According to GGA-PBEsol, BaBi2O4 (Cmcm) has a density ρ of 8.602 g cm⁻³, an average nearest-neighbor distance of 2.378 Å, a unit-cell edge length a of 3.524 Å, a b-axis lattice constant of 11.69 Å, a unit-cell parameter c of 11.61 Å and a Bi-site bond length averaged over the 6 nearest neighbours of 2.414 Å. According to HSE, AgSbSeS (R3m) has a density ρ of 6.262 g cm⁻³, an average nearest-neighbor distance of 2.788 Å, a unit-cell edge length a of 4.013 Å, a unit-cell parameter c of 19.43 Å and a Sb-site bond length averaged over the 6 nearest neighbours of 2.818 Å. According to r²SCAN, Cd2HfZrN4 (Cmmm) has a density ρ of 9.175 g cm⁻³ and an average nearest-neighbor distance of 2.301 Å. At the GGA-PBEsol level, UPtAs2 (P4/nmm) shows a density ρ of 13.38 g cm⁻³, an average nearest-neighbor distance of 2.767 Å, a unit-cell edge length a of 3.947 Å, a unit-cell parameter c of 9.284 Å and a Pt-site bond length averaged over the 8 nearest neighbours of 2.753 Å. According to GGA-PBEsol, FePdAl2 (P4/mmm) has a density ρ of 7.106 g cm⁻³, an average nearest-neighbor distance of 2.500 Å, a unit-cell edge length a of 2.931 Å, a unit-cell parameter c of 5.880 Å and a Pd-site bond length averaged over the 14 nearest neighbours of 2.762 Å. According to r²SCAN, Pb2Si5C5Sn2 (R3m) has a density ρ of 5.911 g cm⁻³, an average nearest-neighbor distance of 2.049 Å, a unit-cell edge length a of 3.253 Å, a unit-cell parameter c of 78.40 Å and a Pb-site bond length averaged over the 4 nearest neighbours of 3.141 Å. According to GGA-PBEsol, Pb4CdSnS6 (P2/m) has a density ρ of 7.130 g cm⁻³, an average nearest-neighbor distance of 2.848 Å, a unit-cell edge length a of 7.094 Å, a b-axis lattice constant of 4.096 Å, a unit-cell parameter c of 10.04 Å and an angle β between the conventional lattice vectors a and c of 90.11 deg. According to r²SCAN, KMn2Br7 (Cmmm) (remark: not the ground state) has a density ρ of 3.683 g cm⁻³, an average nearest-neighbor distance of 2.565 Å, a unit-cell edge length a of 8.190 Å, a b-axis lattice constant of 18.58 Å, a unit-cell parameter c of 4.197 Å and a mean distance between the Br site and its first-shell neighbors of 2.475 Å. At the r²SCAN level, Ca2MgPt4Al3 (P-4m2) shows a density ρ of 8.484 g cm⁻³ and an average nearest-neighbor distance of 2.650 Å. According to HSE, LuSF (P4/nmm) has a density ρ of 8.095 g cm⁻³, an average nearest-neighbor distance of 2.527 Å, a unit-cell edge length a of 3.699 Å, a unit-cell parameter c of 6.777 Å and a Lu-site bond length averaged over the 4 nearest neighbours of 2.413 Å. Measurements on LuSF (P4/nmm) find a = 3.694, c = 6.808 Å (293 K, powder X-ray diffraction). Measurements on LuSF (hexagonal β, P63/mmc) find a density of 6.73 g/cm³ (X-ray density). According to r²SCAN, CdO (Fm-3m) has a density ρ of 8.088 g cm⁻³, an average nearest-neighbor distance of 2.362 Å, a unit-cell edge length a of 4.725 Å and a Cd-site bond length averaged over the 6 nearest neighbours of 2.362 Å. When it is measured, the density is 8.15 g/cm³ (rock-salt) and a = 4.695 Å (298 K). At the r²SCAN level, ScCu5Au4 (C2/m) shows a density ρ of 12.89 g cm⁻³, an average nearest-neighbor distance of 2.679 Å, a unit-cell edge length a of 8.324 Å, a b-axis lattice constant of 3.999 Å, a unit-cell parameter c of 8.937 Å and an angle β between the conventional lattice vectors a and c of 95.10 deg.